First-principles data

In the lab, unstrained Mn2AlB2 (Cmmm) shows an ordered moment of 0.71 μB (for Mn, at 1.6 K, by neutron diffraction). With LDA, we obtain for Mn2AlB2 MAB phase in Cmmm (-2.4% biaxial strain in the (100) plane) a density of states within about 0.2 eV of the Fermi level of 0.657 states/eV per atom and a largest spin moment on one atom of 0.000 μB.

With r2SCAN, we obtain for Sr4SeTe3 in Cmmm (-2.4% uniaxial deformation along [100]) a hole mass (harmonic mean over directions) of 0.404 m_e, an energy relative to the unstrained cell of 3.558 meV/atom and a uniaxial stress, positive in tension of -1.284 GPa.